{"compound": "F6 Ir1 Zn1", "space_group": "R-3", "system": "point defect Sb_Ir, substitution level 1/4", "method": "BLYP", "remark": "doubtful", "calculated widest gap near the Fermi level [eV]": 0.963}
{"compound": "ordered In0.375Ga0.125Al0.5P", "space_group": "P3m1", "system": "point defect Ge_Al (site 2 of 4), substitution level 1/12", "method": "HSE", "remark": "doubtful", "calculated widest gap near the Fermi level [eV]": 0.669, "net spin moment of the cell [μB]": 1}
{"compound": "chalcopyrite copper aluminum disulfide", "system": "point defect As_Cu, substitution level 1/10", "method": "vdW-DF-C09", "calculated widest gap near the Fermi level [eV]": 1.113, "calculated gap between filled and empty levels [eV]": 1.113, "lab value": "undoped CuAlS2 (chalcopyrite, I-42d): band gap = 3.49 eV"}
{"compound": "C2 I3 N2 Rb1", "space_group": "Pmmn", "method": "vdW-DF2", "calculated widest gap near the Fermi level [eV]": 2.911, "calculated gap between filled and empty levels [eV]": 2.911}
{"compound": "2H-silver aluminate", "method": "GW (G0W0 from r²SCAN)", "calculated widest gap near the Fermi level [eV]": 2.940, "calculated gap between filled and empty levels [eV]": 2.940, "lab value": "AgAlO2 (β, cristobalite type): band gap = 2.95 eV"}
{"compound": "Ba2 Na2 O2 S4 U1", "space_group": "P-1", "system": "point defect V_Ba^0, 44-atom supercell", "method": "DD-r²SCANH", "calculated widest gap near the Fermi level [eV]": 3.053, "calculated gap between filled and empty levels [eV]": 3.053}
{"compound": "orpiment (arsenic trisulfide)", "method": "DD-PBE0", "calculated widest gap near the Fermi level [eV]": 2.709, "calculated gap between filled and empty levels [eV]": 2.709, "lab value": "band gap = 2.5 eV (monoclinic)"}
{"compound": "B2 Li3 O6 Sc1", "space_group": "P21/c", "system": "point defect Al_B, substitution level 1/8", "method": "DD-RSH-CAM", "calculated widest gap near the Fermi level [eV]": 9.161, "calculated gap between filled and empty levels [eV]": 9.161}
{"compound": "Zn8S3Se2Te3", "space_group": "Pm", "system": "neutral Te vacancy (site 2 of 3), 32-atom cell", "method": "HSE", "calculated widest gap near the Fermi level [eV]": 1.815, "calculated gap between filled and empty levels [eV]": 1.815}
{"compound": "Ni3V2O8", "space_group": "Cmce", "system": "F substituting for O (site 2 of 3), 1 in 16", "method": "vdW-DF-C09", "calculated widest gap near the Fermi level [eV]": 0.251, "calculated gap between filled and empty levels [eV]": 0.000, "lab value": "undoped Ni3V2O8 (Kagome staircase, Cmce): band gap = 2.29 eV (single crystal, 300 K, optical absorption)"}
{"compound": "Bi1 I1 Mn1 Se2", "space_group": "C2/m", "method": "HSE", "remark": "not the ground state", "calculated widest gap near the Fermi level [eV]": 2.034, "calculated gap between filled and empty levels [eV]": 2.034, "largest spin moment on one atom [μB]": 4.562}
{"compound": "In3Ga2P5", "space_group": "Cm", "system": "Cd substituting for In (site 1 of 3), 1 in 9", "method": "GGA-PBEsol", "calculated widest gap near the Fermi level [eV]": 0.852, "calculated gap between filled and empty levels [eV]": 0.000}
{"compound": "chalcopyrite zinc silicon arsenide", "system": "point defect Mn_Si, substitution level 1/10", "method": "r²SCAN+rVV10", "calculated widest gap near the Fermi level [eV]": 0.840, "calculated gap between filled and empty levels [eV]": 0.000, "lab value": "undoped ZnSiAs2 (I-42d): band gap = 1.74 eV"}
{"compound": "KAg3CdC6N6", "space_group": "P312", "system": "neutral C vacancy, 34-atom cell", "method": "HSE", "calculated widest gap near the Fermi level [eV]": 3.120, "calculated gap between filled and empty levels [eV]": 3.120, "net spin moment of the cell [μB]": 2, "largest spin moment on one atom [μB]": 1.532}
{"compound": "O4 Y2 Zn1", "space_group": "C2/m", "system": "point defect Bi_Y (site 2 of 2), substitution level 1/8", "method": "HISS", "calculated widest gap near the Fermi level [eV]": 4.527, "calculated gap between filled and empty levels [eV]": 4.527}
{"compound": "Hg2Zn3Se5", "space_group": "Cm", "system": "neutral Se vacancy (site 2 of 5), 30-atom cell", "method": "HSE", "calculated widest gap near the Fermi level [eV]": 1.109, "calculated gap between filled and empty levels [eV]": 1.109}